Ti4BN3 (Pm-3m); HSE; D(E) averaged from about 0.2 eV below to about 0.2 eV above EF 0.277 states/eV per atom; polycrystalline shear modulus in the Voigt-Reuss-Hill approximation 200.3 GPa; Hill-averaged Young's modulus 485.3 GPa; elastic stiffness coefficient c11 573.4 GPa; elastic stiffness coefficient c12 134.1 GPa; elastic stiffness coefficient c44 188.3 GPa
VRh (Cmmm); r²SCAN; D(E) averaged from about 0.2 eV below to about 0.2 eV above EF 0.585 states/eV per atom; average band velocity magnitude at EF 3.157 10⁵ m/s; Drude plasma energy ħω_p averaged over directions 3.788 eV; (ρλ)_avg over directions 14.85 10⁻¹⁶ Ω m²
hexagonal FeGe; GGA-PBEsol; D(E) averaged from about 0.2 eV below to about 0.2 eV above EF 0.794 states/eV per atom; spin polarization P close to the Fermi level -57.56 %; largest atomic spin magnetic moment 1.356 Bohr magnetons; vs observed: ordered moment = 1.6 μB (single crystal, for Fe, 4.2 K, single-crystal neutron diffraction)
SrPdCuZn (R3m); HSEsol; D(E) averaged from about 0.2 eV below to about 0.2 eV above EF 0.358 states/eV per atom; average band velocity magnitude at EF 8.074 10⁵ m/s
ZrTa2W3 (P4/mmm), on the lattice of ZrTa2Nb3; r²SCAN; D(E) averaged from about 0.2 eV below to about 0.2 eV above EF 1.036 states/eV per atom; Drude plasma energy ħω_p averaged over directions 5.942 eV; ab-plane unscreened plasma frequency 6.732 eV; ωp ∥ c 3.910 eV; (ρλ)_avg over directions 7.383 10⁻¹⁶ Ω m²; basal-plane ρλ 5.795 10⁻¹⁶ Ω m²
AgCuSn2 (P4/mmm, #123); GGA-PBEsol (remark: doubtful); D(E) averaged from about 0.2 eV below to about 0.2 eV above EF 0.351 states/eV per atom; average band velocity magnitude at EF 9.590 10⁵ m/s
CsCl-type RuSi, +2.25% shear strain between [110] and [001]; r²SCAN; D(E) averaged from about 0.2 eV below to about 0.2 eV above EF 0.098 states/eV per atom; E_strained − E_unstrained 1.669 meV atom⁻¹; shear stress component 1.988 GPa
MgScCu2 (Fm-3m, #225), -2% biaxial strain in the (111) plane; WC; D(E) averaged from about 0.2 eV below to about 0.2 eV above EF 0.687 states/eV per atom; average band velocity magnitude at EF 4.832 10⁵ m/s
MoNiAl2 (Fm-3m, #225), +2% biaxial strain in the (001) plane; r²SCAN; D(E) averaged from about 0.2 eV below to about 0.2 eV above EF 0.824 states/eV per atom; average band velocity magnitude at EF 3.881 10⁵ m/s; Drude plasma energy ħω_p averaged over directions 5.583 eV; ab-plane unscreened plasma frequency 5.675 eV; ωp ∥ c 5.393 eV; (ρλ)_avg over directions 7.148 10⁻¹⁶ Ω m²
SrGaN (P4/nmm, #129), -3% uniaxial strain along [100]; r²SCAN; D(E) averaged from about 0.2 eV below to about 0.2 eV above EF 0.167 states/eV per atom; E_strained − E_unstrained 4.952 meV atom⁻¹; σ_uniaxial (tensile > 0) -2.903 GPa
HfZr2VN4 (P3m1); N12; D(E) averaged from about 0.2 eV below to about 0.2 eV above EF 0.552 states/eV per atom
YTi2N3 (P-3m1, #164), on the lattice of YHf2N3; GGA-PBEsol; D(E) averaged from about 0.2 eV below to about 0.2 eV above EF 0.401 states/eV per atom
Ti2Au2C (R-3m); LAK; D(E) averaged from about 0.2 eV below to about 0.2 eV above EF 0.396 states/eV per atom
YCo2SiAs (I4mm, #107), on the lattice of YCo2SiP; rev-vdW-DF2; D(E) averaged from about 0.2 eV below to about 0.2 eV above EF 0.732 states/eV per atom; spin polarization P close to the Fermi level 18.25 %; largest atomic spin magnetic moment 0.231 Bohr magnetons
W4VN5 (P-6m2); r²SCAN; D(E) averaged from about 0.2 eV below to about 0.2 eV above EF 0.443 states/eV per atom
Sc4S3 (R-3m, #166); r²SCAN+rVV10; D(E) averaged from about 0.2 eV below to about 0.2 eV above EF 0.547 states/eV per atom
TiMo2Pt (P42/mmc); LDA (VWN); D(E) averaged from about 0.2 eV below to about 0.2 eV above EF 1.266 states/eV per atom
Ru5Ge (P-3m1, #164); HSE; D(E) averaged from about 0.2 eV below to about 0.2 eV above EF 0.789 states/eV per atom
InAs (I4/m, #87); LDA (remark: doubtful); D(E) averaged from about 0.2 eV below to about 0.2 eV above EF 0.431 states/eV per atom
CuPt (P4/mmm); r²SCAN-L; D(E) averaged from about 0.2 eV below to about 0.2 eV above EF 1.006 states/eV per atom; average band velocity magnitude at EF 3.718 10⁵ m/s
Ba2Cu3O5 (Cmmm, #65); r²SCAN; D(E) averaged from about 0.2 eV below to about 0.2 eV above EF 0.324 states/eV per atom; polycrystalline shear modulus in the Voigt-Reuss-Hill approximation 47.66 GPa; Hill-averaged Young's modulus 124.1 GPa; Poisson's ratio from the Hill-averaged bulk and shear moduli 0.302; aggregate compressional wave velocity VP 5.264 km/s; shear sound speed (polycrystalline) 2.804 km/s
VRuIrGa (F-43m, #216), at 1.5 GPa; HSE; D(E) averaged from about 0.2 eV below to about 0.2 eV above EF 0.512 states/eV per atom; spin polarization P close to the Fermi level 96.00 %; largest atomic spin magnetic moment 1.199 Bohr magnetons
SrPt3Ga2 (P6/mmm, #191); LDA; D(E) averaged from about 0.2 eV below to about 0.2 eV above EF 0.247 states/eV per atom
NbMo7 (Im-3m, #229); r²SCAN-L; D(E) averaged from about 0.2 eV below to about 0.2 eV above EF 0.614 states/eV per atom